{"compound": "CuPt-ordered Ga2PAs", "system": "at 1.5 GPa", "method": "CHGNet 0.3.0 (machine-learned potential)", "softest optical mode frequency at q = 0 (negative if unstable) [1/cm]": 53.92}
{"compound": "trigonal MgCdS2", "space_group": "P3m1, no. 156", "method": "HSEsol", "effective mass of electrons [m₀]": 0.21}
{"compound": "MgPb3SnTe5", "space_group": "R3m", "system": "R3m order with 21% unlike pairs", "method": "GAM", "theoretical band gap [eV]": 0.52}
{"compound": "tetragonal Rb2SnH5F", "space_group": "I4mm, no. 107", "method": "PET-MAD-S 1.6 (machine-learned potential)", "formation energy per atom [eV atom⁻¹]": -0.53}
{"compound": "tetragonal Hf2CuAs4", "space_group": "P-4m2, no. 115", "method": "PBEsol", "formation energy per atom [eV atom⁻¹]": -0.64}
{"compound": "orthorhombic Ir3Fe3Cu2", "space_group": "Cmmm, no. 65", "system": "-2.4% biaxial strain in the (001) plane", "method": "PBEsol+DMFT", "largest local d moment surviving at long times in the paramagnet [μ_B]": 2.295, "largest equal-time local magnetic moment of any d shell [μ_B]": 2.591}
{"compound": "tetragonal FeCo3Zn4", "space_group": "P4/mmm, no. 123", "system": "-1.5% biaxial strain in the (001) plane", "method": "PBEsol+DMFT", "largest local d moment surviving at long times in the paramagnet [μ_B]": 2.022, "largest equal-time local magnetic moment of any d shell [μ_B]": 2.400}
{"compound": "monoclinic C10H18", "space_group": "P21/c, no. 14", "system": "at 1 GPa", "method": "HSE06+D3", "theoretical band gap [eV]": 7.65}
{"compound": "hexagonal ZnTe", "space_group": "P6422, no. 181", "method": "PBEsol+D3(BJ)", "theoretical lowest direct band-gap energy E_dir [eV]": 0.718, "measured": "ZnTe (F-43m): band gap 2.2 eV (approximate)"}
{"compound": "monoclinic In3Ga4P6As", "space_group": "Cm, no. 8", "system": "-1.5% biaxial strain in the (100) plane", "method": "PBEsol", "effective mass of electrons [m₀]": 0.08}
{"compound": "hexagonal close-packed Zr", "method": "PBEsol", "density of states N(E) averaged over approximately E_F ± 0.2 eV [states/eV per atom]": 1.113, "average electron speed at the Fermi level [10⁵ m/s]": 2.871}
{"compound": "orthorhombic ZrNb3AlN5", "space_group": "Imm2, no. 44", "method": "PET-OMat-S (machine-learned potential)", "remark": "without LO-TO splitting", "highest phonon wavenumber at q = 0 (without LO–TO splitting) [1/cm]": 614}
{"compound": "orthorhombic H5AsCl2", "space_group": "Imm2, no. 44", "method": "LDA", "cell volume per atom [Å3/atom]": 17.4}
{"compound": "alpha-Mg2V2O7", "space_group": "P21/c, no. 14", "system": "-3% uniaxial strain along [010], other dimensions held", "method": "LDA", "theoretical lowest direct band-gap energy E_dir [eV]": 3.191}
{"compound": "trigonal HfSn2SSe5", "space_group": "P3m1, no. 156", "system": "-1.5% uniaxial strain along [1-100]", "method": "r²SCAN+D3(BJ)", "cell volume per atom [Å3/atom]": 25.2}
{"compound": "Cu2Sb-type MnAlGe", "space_group": "P4/nmm", "system": "-1% uniaxial strain along [100]", "method": "LDA", "net magnetization [μB/atom]": 0.66, "measured": "MnAlGe (P4/nmm): net moment 0.567 μB/atom (extrapolated to 0 K, by magnetisation measurements, on a single crystal)"}
{"compound": "orthorhombic GeCPb6", "space_group": "Cmm2, no. 35", "method": "PBEsol", "remark": "doubtful", "density of states N(E) averaged over approximately E_F ± 0.2 eV [states/eV per atom]": 0.332}
{"compound": "Zr5NiZn4", "space_group": "P4/mmm", "method": "LDA", "remark": "doubtful: the average over energy may be far from the value at the Fermi level itself, and can even change the other way", "density of states N(E) averaged over approximately E_F ± 0.2 eV [states/eV per atom]": 0.775}
{"compound": "orthorhombic CH3Br", "space_group": "Cmc21, no. 36", "method": "PBEsol+D3(BJ)", "theoretical lowest direct band-gap energy E_dir [eV]": 4.576}
{"compound": "triclinic Zn2HgTe3", "space_group": "P1, no. 1", "method": "r2SCAN", "effective mass of electrons [m₀]": 0.10}
{"compound": "rhombohedral VS2H", "space_group": "R3m, no. 160", "system": "+3% uniaxial strain along [1-100]", "method": "HSE06+D3", "average strain perpendicular to the loading direction [%]": -0.667}
{"compound": "orthorhombic W4ReMo3Sn4", "space_group": "Amm2, no. 38", "system": "+0.75% biaxial strain in the (100) plane", "method": "r2SCAN", "density of states N(E) averaged over approximately E_F ± 0.4 eV [states/eV per atom]": 0.402, "E_strain [meV atom⁻¹]": 2.263, "mean biaxial stress (tension positive) [GPa]": 2.470}
{"compound": "ZrCoNiZn", "space_group": "F222", "system": "-3% biaxial strain in the (110) plane", "method": "r2SCAN", "cell volume per atom [Å3/atom]": 13.4}
{"compound": "tetragonal B2CS", "space_group": "I-42d, no. 122", "method": "SevenNet-0 (machine-learned potential)", "arithmetic mean of the Voigt and Reuss shear moduli [GPa]": 103.3, "Hill-averaged Young's modulus [GPa]": 260.8, "elastic stiffness c11 [GPa]": 293.3, "elastic stiffness c12 [GPa]": 134.3, "elastic stiffness c13 [GPa]": 126.4, "elastic stiffness c33 [GPa]": 283.7}